ZnHfBi (space group No. 129) was studied in r2SCAN+D3(BJ), where its mean atomic volume equals 22 Å³/atom.
Within r2SCAN, Sc6AlN7 (space group No. 148) is found to have a mean atomic volume of 11 Å³/atom.
Sc4PN3 (space group No. 221) was studied in HISS, where its mean atomic volume equals 13 Å³/atom.
wurtzite indium arsenide (space group No. 186) (-4.5% biaxial strain parallel to (0001)) was studied in GFN1-xTB (tight binding), where its mean atomic volume equals 27 Å³/atom. In experiments on unstrained InAs (F-43m), the volume is 27.79 Å³/atom (diffraction).
Within PET-OMat-S+D3(BJ) (machine-learned potential), lithium peroxide (space group No. 12) is found to have a mean atomic volume of 9 Å³/atom. Measurements on LiO (P63/mmc) find a volume of 8.37 Å³/atom (diffraction).
Within SCAN+rVV10, AuCuSb2Se4 (space group No. 82) is found to have a mean atomic volume of 28 Å³/atom.
Y2W2Se9 (space group No. 2) was studied in PET-OMAD-S (machine-learned potential), where its mean atomic volume equals 24 Å³/atom.
Zn2AgInTe4 (space group No. 121) was studied in HSE06, where its mean atomic volume equals 31 Å³/atom.
Within PBEsol, CdGaSbS (space group No. 160) (-1.6% biaxial strain parallel to (11-20)) is found to have a mean atomic volume of 26 Å³/atom.
Within N12, SrCuZn2Sn (space group Imm2) is found to have a mean atomic volume of 21 Å³/atom.
Within PET-OMat-S (machine-learned potential), Ta3Sc2Zn (space group No. 123) is found to have a mean atomic volume of 19 Å³/atom.
Pd7Hg (space group No. 225) was studied in GFN1-xTB (tight binding), where its mean atomic volume equals 16 Å³/atom.
Within PBEsol, MgCd5Te6 (space group No. 21) is found to have a mean atomic volume of 34 Å³/atom.
Within r2SCAN, KNa2CuO2 (space group No. 139) is found to have a mean atomic volume of 16 Å³/atom.
Within r2SCAN+D3(BJ), MoNbS2Se2 (space group No. 187) is found to have a mean atomic volume of 20 Å³/atom.
BeZnS2 (space group No. 26) was studied in PBEsol, where its mean atomic volume equals 17 Å³/atom.
AgGa3As2Te2 (space group P-4m2) was studied in r2SCAN (remark: doubtful: two programs disagree under PBEsol), where its mean atomic volume equals 27 Å³/atom.
Hf8Al3Pb (space group P422) was studied in PBEsol, where its mean atomic volume equals 20 Å³/atom.
NdTeSe2O (space group No. 129) was studied in PBEsol, where its mean atomic volume equals 22 Å³/atom.
Within r2SCAN, Ta2Nb3WC6 (space group P3m1) is found to have a mean atomic volume of 11 Å³/atom.
Within r2SCAN, CuHfO3 (space group No. 161) is found to have a mean atomic volume of 11 Å³/atom.
K2Ga2GeO6 (space group C2/m) (at 9 GPa) was studied in HSE06, where its mean atomic volume equals 12 Å³/atom.
LiAgGa2S4 (space group I-42m) was studied in AM05, where its mean atomic volume equals 20 Å³/atom.
Within optPBE-vdW, AgIn3As2S2 (space group No. 115) (external pressure of 3 GPa) is found to have a mean atomic volume of 26 Å³/atom.
Cu4ZrS4 (space group No. 121) was studied in r2SCAN, where its mean atomic volume equals 18 Å³/atom.
LaSbAs2O8 (space group No. 82) was studied in HSE06, where its mean atomic volume equals 13 Å³/atom.
Within HSE06, Ta4N3 (space group No. 139) (+2.4% strain applied along the [001] axis) is found to have a mean atomic volume of 12 Å³/atom.
Within LDA, TiMoS4 (space group R3m) (-1.6% uniaxial strain along [1-100]) is found to have a mean atomic volume of 17 Å³/atom.
Within LDA, In2Al2GaN4As (space group No. 44) is found to have a mean atomic volume of 14 Å³/atom.
NaInSe2 (space group R3m) was studied in r2SCAN, where its mean atomic volume equals 24 Å³/atom. Experiment gives NaInSe2 (R-3m) a volume of 23.79 Å³/atom (diffraction).
Within GAM, CdGeAsSb (space group No. 9) is found to have a mean atomic volume of 31 Å³/atom.
Pb6HfO8 (space group No. 225) was studied in PBEsol, where its mean atomic volume equals 18 Å³/atom.